In3Sb3SeTe8 (Cm), -1.6% biaxial strain in the (001) plane; PET-OMat-S+D3(BJ) (machine-learned potential); V/N 29.7 Å3/atom
MgSbF5 (P21/c), +0.8% biaxial strain in the (010) plane; PET-MAD-S 1.6 (machine-learned potential); V/N 13.8 Å3/atom
Pb2FeTaO6 (P4/mmm); PET-OMat-S (machine-learned potential) (remark: not the ground state); V/N 13.2 Å3/atom
W4AlNi (R-3m); DFT (PBEsol); V/N 16.7 Å3/atom
RbAlO2 (Fd-3m); DFT (PBEsol); V/N 16.3 Å3/atom [measured: volume = 15.47 Å³/atom (diffraction)]
hexagonal WC; DFT (r2SCAN); V/N 10.4 Å3/atom [measured: volume = 10.38 Å³/atom (diffraction)]
CoNi2Si6 (Immm); CHGNet 0.3.0 (machine-learned potential); V/N 13.1 Å3/atom
ZrWGa6 (C2/m), -1% biaxial strain in the (010) plane; DFT (PBE); V/N 16.3 Å3/atom
In8TeS3Se4 (P3m1), +1% uniaxial strain parallel to [1-100]; r2SCAN+D3(BJ); V/N 29.3 Å3/atom
NiPdRh4S8 (F-43m), +2.4% biaxial strain in the (001) plane; DFT (PBE); V/N 17.3 Å3/atom
HfNbN2 (P-6m2), -1% uniaxial strain along [11-20]; DFT (PBE); V/N 11.1 Å3/atom
Ba2ZrSnO6 (P4/mmm), at 8 GPa, started as Amm2; DFT (r2SCAN); V/N 13.8 Å3/atom
LuAgV4O12 (P-1); PET-MAD-S 1.6 (machine-learned potential); V/N 14.9 Å3/atom
Ag (Fm-3m), at 9 GPa; SCC-DFTB (tight binding); V/N 17.9 Å3/atom [measured: Ag (Fm-3m) at ambient pressure: volume = 16.87 Å³/atom (diffraction)]
Hg2BrI (I4mm), +3% biaxial strain parallel to (110); DFT (PBEsol); V/N 33.6 Å3/atom
MgSnPbBr6 (P312), external pressure of 6 GPa; DFT (PBEsol); V/N 27.2 Å3/atom
HfZr2N3 (P-3m1); DFT (r2SCAN); V/N 11.9 Å3/atom
Th2BiN2 (I4/mmm); SCAN; V/N 23.2 Å3/atom [measured: volume = 22.62 Å³/atom (diffraction)]
GaAlPSb (P3m1), +3% biaxial strain parallel to (0001); PBE+D3(BJ); V/N 25.7 Å3/atom
CaZn6O7 (Imm2); DFT-LDA; V/N 11.9 Å3/atom
K2MnPI (Ima2), +1% biaxial strain parallel to (100); MACE-MPA-0 (machine-learned potential) (remark: not the ground state); V/N 33.7 Å3/atom
WMn2Sn (Fm-3m), +1.2% biaxial strain parallel to (001); DFT (PBE); V/N 14.3 Å3/atom [measured: unstrained WMn2Sn (Fm-3m): volume = 15.75 Å³/atom (diffraction)]
Hf3GeO8 (C2/m); vdW-DF2; V/N 12.6 Å3/atom
Hf3TiO8 (P-43m); DFT (PBE); V/N 10.9 Å3/atom
TaNb6N7 (R-3), at 6 GPa; DFT (PBEsol); V/N 10.3 Å3/atom
In2Ga5P7 (R3m), +3% uniaxial strain parallel to [1-100]; GFN1-xTB (tight binding); V/N 23.6 Å3/atom
Ga2AlInO6 (R3); SevenNet-0 (machine-learned potential); V/N 10.4 Å3/atom
CoNiSi2 (Pmc21), at 9 GPa; MACE-MPA-0 (machine-learned potential); V/N 11.3 Å3/atom
TiTa2MoAl8 (Imm2); PET-OMAD-S (machine-learned potential); V/N 15.5 Å3/atom
Sc4InN5 (R-3m), +0.8% biaxial strain parallel to (0001); DFT (PBEsol); V/N 11.6 Å3/atom
CoNiGeSi (P2_1); DFT (PBEsol); V/N 11.5 Å3/atom
HfZrN2 (C2/m), +1% uniaxial strain parallel to [100]; PET-OMAD-S (machine-learned potential); V/N 11.6 Å3/atom